{"formula": "Hf4NbN5", "sg": "I4/mmm", "xc": "PET-OMat-S (machine-learned potential)", "lowest Γ-point phonon frequency excluding acoustic modes (imaginary reported as negative) [cm^-1]": 73.93}
{"formula": "antiperovskite Cr3GaN", "xc": "DFT (PBE)", "lowest Γ-point phonon frequency excluding acoustic modes (imaginary reported as negative) [cm^-1]": 94.64}
{"formula": "tetragonal BaTiO3", "sg": "P4mm", "case": "-2.4% biaxial strain in the (001) plane", "xc": "DFT (PBE)", "lowest Γ-point phonon frequency excluding acoustic modes (imaginary reported as negative) [cm^-1]": 145.0, "mean clamped-ion dielectric constant": 5.497, "direction-averaged n(0)": 2.345, "optical anisotropy Δn (n_e − n_o)": -0.237, "expt.": "unstrained BaTiO3 (P4mm): refractive index = 2.39 (single crystal, wavelength not explicitly stated), size of the birefringence = 0.07 (single crystal); unstrained BaTiO3 (tetragonal perovskite, P4mm): electronic permittivity = 5.3 (single crystal, ellipsometry)"}
{"formula": "cubic diamond (C)", "case": "+1% biaxial strain in the (111) plane", "xc": "non-SCC DFTB (tight binding)", "lowest Γ-point phonon frequency excluding acoustic modes (imaginary reported as negative) [cm^-1]": 1310}
{"formula": "Pt3Au", "sg": "Pm-3m", "xc": "DFT (PBEsol)", "lowest Γ-point phonon frequency excluding acoustic modes (imaginary reported as negative) [cm^-1]": 118.0}
{"formula": "CuAlF2Cl2", "sg": "P4mm", "xc": "DFT (LDA)", "remark": "doubtful", "lowest Γ-point phonon frequency excluding acoustic modes (imaginary reported as negative) [cm^-1]": -96.66}
{"formula": "Ti2SeS", "sg": "P-6m2", "xc": "DFT (r2SCAN)", "lowest Γ-point phonon frequency excluding acoustic modes (imaginary reported as negative) [cm^-1]": 202.6}
{"formula": "zinc-blende CdTe", "case": "+2.4% biaxial strain in the (001) plane", "xc": "bond-order (force field)", "lowest Γ-point phonon frequency excluding acoustic modes (imaginary reported as negative) [cm^-1]": 178.4}
{"formula": "Li2AgAl", "sg": "Fm-3m", "xc": "DFT (PBE)", "lowest Γ-point phonon frequency excluding acoustic modes (imaginary reported as negative) [cm^-1]": 128.9}
{"formula": "Ni4Cd3Ge3", "sg": "P2/m", "xc": "PET-OMat-S (machine-learned potential)", "lowest Γ-point phonon frequency excluding acoustic modes (imaginary reported as negative) [cm^-1]": 58.58}
{"formula": "CGeSi4", "sg": "Imm2", "xc": "DFT (PBEsol)", "lowest Γ-point phonon frequency excluding acoustic modes (imaginary reported as negative) [cm^-1]": 100.1}
{"formula": "HfZrTiN3", "sg": "P3m1", "xc": "PET-MAD-S 1.6 (machine-learned potential)", "lowest Γ-point phonon frequency excluding acoustic modes (imaginary reported as negative) [cm^-1]": 115.8}
{"formula": "PbZnSSe", "sg": "R3m", "xc": "PET-MAD-S 1.6 (machine-learned potential)", "lowest Γ-point phonon frequency excluding acoustic modes (imaginary reported as negative) [cm^-1]": 32.01}
{"formula": "AlGa2P3", "sg": "I-4m2", "case": "+3% biaxial strain in the (001) plane", "xc": "DFT (PBEsol)", "lowest Γ-point phonon frequency excluding acoustic modes (imaginary reported as negative) [cm^-1]": 94.77}
{"formula": "MoS2", "case": "free-standing 2D crystal, +1% uniaxial strain along a shortest lattice vector", "xc": "Stillinger-Weber (force field)", "lowest Γ-point phonon frequency excluding acoustic modes (imaginary reported as negative) [cm^-1]": 268.6}
{"formula": "LaGeAlTiO6", "sg": "F-43m", "xc": "MACE-MPA-0 (machine-learned potential)", "lowest Γ-point phonon frequency excluding acoustic modes (imaginary reported as negative) [cm^-1]": -205.6}
{"formula": "MgCdZnO3", "sg": "Imm2", "case": "+3% uniaxial strain along [100]", "xc": "DFT (PBE)", "lowest Γ-point phonon frequency excluding acoustic modes (imaginary reported as negative) [cm^-1]": 83.76}
{"formula": "rock-salt ScBi", "sg": "Fm-3m", "case": "+0.5% uniaxial strain along [111]", "xc": "DFT (PBE)", "lowest Γ-point phonon frequency excluding acoustic modes (imaginary reported as negative) [cm^-1]": 179.5}
{"formula": "YB6", "sg": "Pm-3m", "xc": "DFT (PBEsol)", "lowest Γ-point phonon frequency excluding acoustic modes (imaginary reported as negative) [cm^-1]": 105.5}
{"formula": "WRu", "sg": "P-6m2", "xc": "DFT (PBEsol)", "lowest Γ-point phonon frequency excluding acoustic modes (imaginary reported as negative) [cm^-1]": 121.9}
{"formula": "LiPb", "sg": "P-6m2", "xc": "PET-MAD-S 1.6 (machine-learned potential)", "lowest Γ-point phonon frequency excluding acoustic modes (imaginary reported as negative) [cm^-1]": 167.1}
{"formula": "SnGeO4", "sg": "Cmmm", "case": "+1.5% shear strain between [010] and [001]", "xc": "rigid-ion Morse (force field)", "lowest Γ-point phonon frequency excluding acoustic modes (imaginary reported as negative) [cm^-1]": 164.8}
{"formula": "HfZrC2", "sg": "P4/mmm", "xc": "DFT (LDA)", "lowest Γ-point phonon frequency excluding acoustic modes (imaginary reported as negative) [cm^-1]": 188.9}
{"formula": "Pb2SnNb3O9", "sg": "P-3m1", "xc": "DFT (PBEsol)", "lowest Γ-point phonon frequency excluding acoustic modes (imaginary reported as negative) [cm^-1]": -61.70}